PBEsol predicts that Zr4CAs4 (I4/mmm) has a lattice constant a of 4.639 Å, a unit-cell parameter c of 21.56 Å, a density of 4.843 g/cm^3, a mean NN distance of 2.505 Å, a shortest bond length from As to its first coordination sphere of 2.591 Å and a longest center-to-vertex distance in the As coordination polyhedron of 2.832 Å. PBE gives Cd2SSe (P63mc) an average volume per atom of 27.9 Å3/atom. r2SCAN gives TaNbP2 (Imm2) (-2% biaxial strain in the (010) plane) an average volume per atom of 15.5 Å3/atom. In experiments on Hg3S2Cl2 (I213) at ambient pressure, the volume is 25.52 Å³/atom (diffraction). r2SCAN predicts that corderoite (Hg₃S₂Cl₂) (P = 2 GPa) has an average volume per atom of 24.9 Å3/atom. r2SCAN gives PtTiMo2Te8 (Pmm2) (remark: doubtful: it includes the strain energy of another functional's geometry) a ΔHf of -0.27 eV/atom. PBEsol predicts that PbSnO₃ (P4mm, tetragonal) (remark: without LO-TO splitting) has a highest-frequency Γ mode without LO–TO splitting of 646 1/cm. In experiments on HgSe (F-43m), the shear modulus is 14.8 GPa (isotropic average of measured elastic constants), the C11 is 62.2 GPa (zinc blende, 292 K, ultrasound), the C12 is 43.1 GPa (at 300 K, by pulse-echo sound-velocity measurements), the C44 is 22.7 GPa (zinc blende, 292 K, ultrasound) and the Poisson's ratio is 0.361 (isotropic average of measured elastic constants). SevenNet-0+D3(BJ) (machine-learned potential) predicts that zinc-blende HgSe has a VRH shear modulus G of 7.65 GPa, a modulus of elasticity (Hill average) of 21.79 GPa, a C11 of 53.44 GPa, a C12 of 45.39 GPa, a C44 of 11.73 GPa and a polycrystalline Poisson's ratio ν (Hill average) of 0.424. rSCAN predicts that Al2Ru (Fm-3m) has an average volume per atom of 16.5 Å3/atom.